Compound; Space group; Functional; Remark; Average volume per atom [Å3/atom]; measured
tetragonal lithium manganese(II) phosphate (LiMnPO4); P-421m; SevenNet-l3i5 (machine-learned potential); not the ground state; 13.3; LiMnPO4 (Pnma): volume 10.81 Å³/atom (diffraction)